Simulation summary

When PdSe₂I₆ (P1̄, #2) is calculated with optB86b-vdW, the density is 5.35 g/cm^3 and the E_hull (compound itself excluded from the hull) is 44 meV/atom.
When zinc-blende InAs (F-43m) is calculated with r2SCAN, the compression modulus is 57 GPa. In the lab, it shows a bulk modulus of 58 GPa.
We ran the relaxation of a second structure type (r²SCAN) on NiRhAs (P4/nmm, #129) and found that its calculated Eg^KS(half-Heusler) − Eg^KS(initial phase) is 0.00 eV and its volumetric change ΔV/V on adopting the C1_b (half-Heusler) structure is 10.1 %.
When CoH₆C₄O₆ (P2₁/c, #14) is calculated with r²SCAN+U+rVV10, the modulus of rigidity (G) is 16 GPa and the Young's modulus E is 34 GPa.
When the (102) surface of Mn₄Co₅Ga (P4/mmm, #123) is calculated with r2SCAN, the E_surf is 2.18 J m⁻².
We ran r²SCAN+rVV10 on the (0001) surface of NaMn₃Se₆ (P3̄m1, #164) and found that its E_surf is 0.23 J m⁻².
When delafossite YCuO₂ (R3̄m, #166) is calculated with r2SCAN (remark: the crystal is unstable), the O₂ release energy is 2.75 eV per molecule.
When InGaSeS₂ (Cmc2₁, #36) is calculated with r²SCAN+rVV10, the compression modulus is 38 GPa.
When PdAg₄Au₇ (P1̄, #2) is calculated with r2SCAN, the volume per atom is 17.2 Å3/atom.
We ran r2SCAN on Ta3O7F (Cmmm) and found that its compression modulus is 256 GPa.
When V₃W₂ (P4₂/mnm, #136) is calculated with r2SCAN, the ΔEf is 0.00 eV/atom.
When the (110) surface of CdIn₄Sb₄S (Imm2, #44) is calculated with r2SCAN, the E_surf is 0.51 J m⁻².
When GdCuBr (P-3m1) is calculated with r²SCAN+rVV10, the maximum magnetic moment on an individual atom is 7.14 μ_B, the magnetisation μ0M is 0.00 T, the magnitude of the spin polarisation P at the Fermi energy is 0.00 % and the energy change from FM to the most stable non-FM ordering is -11 meV per magnetic atom.
We ran the RPA on formation and cohesion (on r²SCAN's orbitals) on L12 MnPt₃ (Pm3̄m, #221) and found that its cohesive energy E_coh from ACFDT-RPA is 5.31 eV/atom.
We ran r2SCAN on Tb₄CdS₂ (Cmcm, #63) and found that its density is 7.66 g/cm^3, its E_hull (compound itself excluded from the hull) is 6 meV/atom and its DOS at EF is 0.60 per eV per atom.
We ran r²SCAN+DMFT at 600 K with a fixed double counting, paramagnetic on Fe₆Ga₅ (C2/m, #12) and found that its DMFT spectral gap in the paramagnetic state is 0.0 eV, its maximum DMFT instantaneous local moment √⟨m_z²⟩ is 2.25 μ_B and its largest long-time local moment (z component, paramagnetic DMFT) is 1.69 μ_B.
When C₆H₁₄N₄ (P2₁/c, #14) is calculated with r²SCAN+rVV10, the calculated E_gap is 4.53 eV.
We ran r2SCAN on the (100) surface of LiSbS (P4/nmm, #129) and found that its E_surf is 0.26 J m⁻².
We ran AFQMC on the volume (with the RPA's size correction) on LiAg₃O₂ (Ibam, #72) and found that its bulk modulus from auxiliary-field quantum Monte Carlo is 75 GPa, its equilibrium volume V0 from auxiliary-field QMC is 14.17 Å3/atom and its AFQMC volume correction is 1.4 %. In the lab, it shows a volume of 14.10 Å³/atom (diffraction).
When Sc2Mg2Ni (I4/mmm) is calculated with r2SCAN, the total magnetic moment per atom is 0.00 Bohr magnetons per atom.
When MoGe (P2₁3, #198) is calculated with the RPA on a reaction (on r²SCAN's orbitals), the energy released on reaction with solid S (RPA) is 1.42 eV per S atom.
When the (100) surface of NaCl-type barium sulphide is calculated with r2SCAN, the E_surf is 0.37 J m⁻².
We ran HSE06 on SrLa₂Al₂O₇ (Cmmm, #65) and found that its volume per atom is 11.8 Å3/atom.
We ran vdW-DF-cx on In₂Sb₂Te₅ (P3̄m1, #164) and found that its total magnetic moment per atom is 0.00 Bohr magnetons per atom.
When Sc₆Sb₅Te (C2/m, #12) is calculated with r2SCAN, the ΔEf is -1.18 eV/atom.
We ran r²SCAN+U on Bi₂CuFeO₆ (R3, #146) and found that its density is 8.69 g/cm^3 and its E_hull (compound itself excluded from the hull) is 64 meV/atom.
When LaFe4P12 (Im-3) is calculated with r²SCAN+DMFT at 600 K with a fixed double counting, paramagnetic, the DMFT spectral gap in the paramagnetic state is 0.0 eV, the DMFT mass renormalization is 1.16 and the instantaneous on-site magnetic moment m_inst (DMFT) is 1.518 μ_B. In the lab, LaFe4P12 (Im-3) shows a band gap of 0 eV (a metal, no gap).
When CuAl2-type Zr₂Ni is calculated with r2SCAN, the density is 7.29 g/cm^3, the E_hull (compound itself excluded from the hull) is -1 meV/atom, the crystal binding energy relative to isolated atoms is 5.65 eV/atom and the DOS at EF is 0.95 per eV per atom. In the lab, it shows a density of 7.234 g/cm³ (single crystal, 293 K).
When alpha-cadmium(II) sulfate is calculated with HSE06, the calculated smallest valence-to-conduction band separation at the same k-point is 5.57 eV.
When rubidium permanganate (P2₁/c, #14) is calculated with r²SCAN+rVV10, the density is 3.34 g/cm^3, the E_hull (compound itself excluded from the hull) is 51 meV/atom and the crystal binding energy relative to isolated atoms is 4.20 eV/atom. When RbMnO4 (Pnma) is measured, the density is 3.24 g/cm³.
When Ag₂BeSnTe₄ (I4̄, #82) is calculated with HSEsol, the calculated smallest valence-to-conduction band separation at the same k-point is 1.22 eV, the density is 6.07 g/cm^3 and the E_hull (compound itself excluded from the hull) is -7 meV/atom.
We ran r2SCAN on TiO (P-62m) and found that its average discharge voltage to a 0.05 V cutoff vs. Li metal is 0.30 V, its gravimetric Li capacity (0.05 V lower cut-off) is 560 mAh/g and its volume change on Li uptake down to 0.05 V is 64 %.